First-principles data

crystal  space group  system  method  remark  result  experiment
ordered W0.8Mo0.2Si2(100) surface  #12  film 8.3 angstroms in thickness  HSE06  -  calculated bandgap energy 0.0 eV  -
Ti3Mo2Pt  Cmmm  (010) surface, 19.9 Å film  HSE06  doubtful: it includes the strain energy of another functional's geometry  surface energy σ 2.4 J m-2  -
cinnabar (mercury(II) sulfide)  #154  As substitutional on Hg, doped with 16.7% arsenic  HSE06  doubtful  calculated largest spacing between adjacent energy levels near the Fermi level 0.935 eV  undoped HgS (P3221): band gap 2.0 eV
Cd2HgSeTe2  #5  Sb substitutional on Te, site fraction 1/8  r²SCAN+D3(BJ)-ATM+SOC  doubtful: it includes the strain energy of another functional's geometry  substitution energy E_sub 1.2 eV  -